First-principles data

r²SCAN gives monoclinic lithium manganese(III) oxide (LiMnO$_2$) [C2] a formation energy of -2.15 eV/atom. Measurements on LiMnO2 (Pmmn) find a formation enthalpy of -839.4 kJ/mol (powder, 300 K).
r²SCANh gives cubic Fr$_2$GeH$_6$ [Fm$\bar{3}$m] a formation energy of -0.09 eV/atom.